First-principles data

1. CuH3K in Pm-3m, at the lattice parameters of KCrH3: PET-OMat-S (machine-learned potential) (remark: without LO-TO splitting) top optical phonon 875 cm-1
2. B3PAs2 in Imm2, +2.4% biaxial strain in the (100) plane, other dimensions held: GFN1-xTB (tight binding) (remark: without LO-TO splitting) top optical phonon 700 cm-1
3. CdNiO4 in Amm2, pressure: 10 GPa: PBE+D3(BJ) longest distance from O to its first shell of neighbours 2.476 Å, change in volume -6.224 %
4. fluorite-type nickel disilicide, -1.6% strain applied along the [001] axis: GFN1-xTB (tight binding) energy relative to the unstrained cell -0.048 meV/atom, uniaxial stress, positive in tension -0.040 GPa
5. Hf2VCN2 in Immm, +1.2% biaxial strain in the (001) plane: PET-MAD-S 1.6 (machine-learned potential) energy relative to the unstrained cell 4.929 meV/atom, mean in-plane stress, positive in tension 5.861 GPa
6. Hf3S8Sn, two-dimensional crystal: DFT-PBE mean distance to the nearest neighbour 2.567 Å, height between the outermost atoms 2.925 Å, lattice constant a 7.349 Å, mean distance from the Hf site to its 6 nearest neighbours 2.565 Å
7. As3Ga4P in Amm2: HSEsol calculated smallest direct gap 1.273 eV; vs experiment: As3Ga4P (alloy, F-43m): band gap = 1.72 eV (film, photoluminescence)
8. Al3O6V in R3, +2% (0001) biaxial strain, out-of-plane dimension fixed: DFT-PBE net moment 0.2 μB/atom
9. B2 AgSc: AM05 volume 19 Å³/atom; vs experiment: volume = 19.86 Å³/atom (diffraction)
10. CdH2O2 in Cm: DFT (LDA) energy of formation -1.4 eV/atom; vs experiment: CdH2O2 (P-3m1): formation enthalpy = -560.7 kJ/mol (298 K, precipitate)
11. Co3NiSi8 in Cmmm, -1.6% biaxial strain parallel to (001): DFT-PBEsol density of states within about 0.4 eV of the Fermi level 0.252 states/eV per atom, energy relative to the unstrained cell 7.416 meV/atom, mean in-plane stress, positive in tension -5.950 GPa
12. PtS8Sn2V, two-dimensional crystal, under an in-plane biaxial strain of -1.6%: DFT-PBEsol net moment 0.1 μB/atom